Simulation summary

Compound; expt.; Functional; Volume [Å³/atom]
Heusler Co₂MnSi; volume 11.09 Å³/atom (diffraction); LAK; 11.3